* SnSe2 [P63/mmc]: HLE17 calculated E_gap 0.0 eV; vs measured: SnSe2 (P-3m1): band gap 1.0 eV (n-type)
* ICl3 [P-1], at 6 GPa: HISS calculated E_gap 3.0 eV
* tetragonal N2ZnZr [I-42d, tetragonal]: HSE calculated E_gap 3.0 eV
* KNaLiP [R3m]: HSEsol calculated E_gap 0.7 eV
* tetragonal Al3Cu2Mg [P4/mmm, tetragonal]: r²SCAN calculated E_gap 0.0 eV
* trigonal BeSe3Zn2 [P3m1, trigonal]: BEEF-vdW calculated E_gap 1.8 eV
* trigonal Hf2S3Se3Zr [P3m1, trigonal], under 0.5 GPa: DFT-LDA calculated E_gap 0.0 eV
* Sn2TiS3Se3 [P3m1], at 1 GPa: OFR2 calculated E_gap 0.4 eV
* Zn3Ge3P3SbAs2 [Cm]: r²SCAN calculated E_gap 0.0 eV
* monoclinic C2N2S2Zn [C2/m, monoclinic]: HSE calculated E_gap 4.4 eV
* hexagonal RbSe2Ta [P-6m2, hexagonal]: GW (G₀W₀@HSE06) calculated E_gap 1.0 eV
* tetragonal ZnSiN2 (zinc silicon nitride) [I-42d, tetragonal], under biaxial strain of +2% in the (110) plane, other dimensions fixed: HSE calculated E_gap 4.4 eV
* cubic ordered Mg0.75Zn0.25Se [P-43m, cubic]: r²SCAN calculated E_gap 2.8 eV
* orthorhombic FH2Tl3 [Immm, orthorhombic], under 1.5 GPa: HSEsol+SOC (remark: doubtful: it relaxed to a cell whose proportions differ from the given one's by over 8%) calculated E_gap 0.0 eV
* triclinic AgHgI5Zn [P1, triclinic]: DD-PBE0 calculated E_gap 3.3 eV
* cubic AuBrRb2 [Fm-3m, cubic]: HSE calculated E_gap 3.8 eV
* tetragonal ordered AgI0.5Cl0.5 [P4/mmm, tetragonal]: r²SCAN calculated E_gap 1.1 eV
* trigonal AlCNSi [P3m1, trigonal], uniaxially strained by -1.6% along [11-20]: r²SCAN calculated E_gap 3.7 eV
* hexagonal BrCl2Na [P63/mmc, hexagonal]: HISS calculated E_gap 3.8 eV
* monoclinic NbAs2 (niobium diarsenide) [C2/m, monoclinic]: HSE calculated E_gap 0.0 eV; vs measured: band gap 0 eV (a metal, no gap)
* rhombohedral Br3InTl [R3, rhombohedral]: HSE calculated E_gap 1.8 eV
* monoclinic HfO8TiZr2 [Pm, monoclinic], under biaxial strain of +3% in the (001) plane, other dimensions fixed: DSH calculated E_gap 7.0 eV
* orthorhombic Al2B4N3P3 [C222, orthorhombic], uniaxially strained by -1.5% along [100]: MN12-SX calculated E_gap 1.2 eV
* cristobalite-type NOP [I212121, orthorhombic], uniaxially strained by -1.6% along [100]: LMBJ calculated E_gap 7.2 eV